formula  space group  theory  bulk elastic modulus [GPa]  expt.
SrZn4Pd  #187  HSE06  64  -
Sr2PdPtAg2Ge4  #21  MACE-MPA-0 (machine-learned potential)  67  -
SrMgZn4  #191  PET-MAD-S 1.6 (machine-learned potential)  52  -
Na2YSbTe4  #10  PET-OMat-S (machine-learned potential)  28  -
Y4InAl2N7  R3m  PBEsol  186  -
Cd3SnSeTe3  #123  PET-OMAD-S (machine-learned potential)  52  -
HfVCN  #187  PBEsol  284  -
TiNbZr4Zn6  #139  HSE06  117  -
Na3TiF7  #160  PET-MAD-S 1.6+D3(BJ) (machine-learned potential)  48  -
Cs4AuBr3  #65  PBEsol  12  -
Yb6NbO12  #148  MACE-MPA-0 (machine-learned potential)  78  -
BaPtTe  #194  PBEsol  65  -
Cu2HgSiSe4  #121  PET-OMAD-S (machine-learned potential)  67  -
GeSi4C  Cm  LDA  117  -
TaTiCo4Al4  #65  PBEsol  167  -
ZrTi2Al2  #127  PBEsol  116  -
CsTlO2  R-3m  PBEsol  79  -
InGaS2  #31  PET-OMAD-S (machine-learned potential)  31  -
AgCuO2  #47  r2SCAN  123  AgCuO2 (C2/m): bulk modulus = 118.2 GPa (high-pressure X-ray powder diffraction to 36 GPa)
Fr2SbIBr4  #107  PBEsol  9  -
Hf2ZrTe3H6  Cm  PET-OMAD-S (machine-learned potential)  83  -
TaNbSi2C4  #156  PBEsol  210  -
Hf4InC2Se  #187  PET-OMAD-S (machine-learned potential)  140  -
HfZrTiS6  Cm  PET-OMAD-S+D3(BJ) (machine-learned potential)  50  -